Calculated properties

CdZnFe2Ti8 in I4/mmm, under uniaxial strain of +1.5% in the [001] direction; r²SCAN+rVV10; atomic volume 15.5 A^3/atom
Cu2MgBaP2 in P-3m1, +0.5% biaxial strain parallel to (11-20); HSE12s; atomic volume 19.1 A^3/atom
HfSn2SiO6 in R3, -3% biaxial strain parallel to (0001); rVV10; atomic volume 15.2 A^3/atom
orthorhombic AgCNS in Pnnm; MACE-MPA-0+D3(BJ) (machine-learned potential); atomic volume 20.1 A^3/atom [measured: volume = 20.16 Å³/atom (diffraction)]
Ti3ZrHf2N6 in C2/m; PET-OMat-S (machine-learned potential); atomic volume 10.8 A^3/atom
Al3PdSc2 in R-3m; HSE12s; atomic volume 17.5 A^3/atom
Li2SrGeS2Se2 in C2; HISS; atomic volume 22.4 A^3/atom
RbMgRhH6 in F-43m; r²SCAN+SOC; atomic volume 11.5 A^3/atom
wurtzite ZnSe in P63mc, -4.5% biaxial strain in the (10-10) plane; PBEsol; atomic volume 21.3 A^3/atom [measured: unstrained ZnSe (P63mc): volume = 22.39 Å³/atom (diffraction)]
MoN in P6_3/mmc, -1.2% biaxial strain parallel to (11-20); HSE06; atomic volume 9.6 A^3/atom [measured: unstrained MoN (P63mc): volume = 10.01 Å³/atom (diffraction)]
Ca3Zn2P4 in C2/m; HSE12s+SOC; atomic volume 20.6 A^3/atom
ZnIn2S2Se2 in P1, at 6 GPa; PBEsol+D3; atomic volume 21.6 A^3/atom
Cd2Pb4S3Se3 in C2/m, under uniaxial strain of +1.5% in the [010] direction; LDA; atomic volume 24.3 A^3/atom
Zn2Cd2MgO5 in R3m, -1% biaxial strain parallel to (10-10); HISS; atomic volume 13.2 A^3/atom
Cd2AgSc in Fm-3m, +0.8% biaxial strain parallel to (111); r2SCAN; atomic volume 19.9 A^3/atom
Sr2IrH5 in I4mm; mBEEF; atomic volume 14.2 A^3/atom
Al6CuPt2 in P-3m1; rVV10; atomic volume 17.4 A^3/atom
SrCaPtAg in C2; AM05; atomic volume 25.6 A^3/atom
CoAlO3 in R-3; r2SCAN; atomic volume 8.5 A^3/atom
Sn2Si3Se6 in C2; PET-MAD-S 1.6 (machine-learned potential); atomic volume 24.3 A^3/atom
Al2Cu2S3Te in C2, +2.25% biaxial strain parallel to (100); LDA; atomic volume 19.9 A^3/atom
Ta2ZrHfGe2 in I4mm, under uniaxial strain of -0.5% in the [110] direction; r2SCAN; atomic volume 18.4 A^3/atom
Ga2IrSc in Cmcm, under uniaxial strain of -3% in the [010] direction; vdW-DF2 (remark: doubtful: it relaxed to a cell whose proportions differ from the given one's by over 8%); atomic volume 18.5 A^3/atom
Ta2ZrHfSi2 in I4mm; HSE06; atomic volume 17.9 A^3/atom
InGaBAlP4 in Pm, under uniaxial strain of -3.6% in the [001] direction; LDA; atomic volume 18.4 A^3/atom
Cd2Si2PSb2As in C2; r²SCAN+SOC; atomic volume 26.2 A^3/atom
InZnAgMn in P4mm, under uniaxial strain of -1.5% in the [110] direction; r2SCAN; atomic volume 16.8 A^3/atom
Pd3Mg2Sb in P-3m1, -2.4% biaxial strain parallel to (0001); OFR2; atomic volume 15.9 A^3/atom
cubic AlAs; GFN1-xTB (tight binding); atomic volume 21.7 A^3/atom [measured: volume = 22.67 Å³/atom (diffraction)]
In5As4Sb in Imm2; GFN1-xTB (tight binding); atomic volume 29.3 A^3/atom
Mg4Bi2AsPO12 in Amm2, at 3 GPa; r2SCAN; atomic volume 12.3 A^3/atom
SnGe in P-3m1; BEEF-vdW; atomic volume 31.0 A^3/atom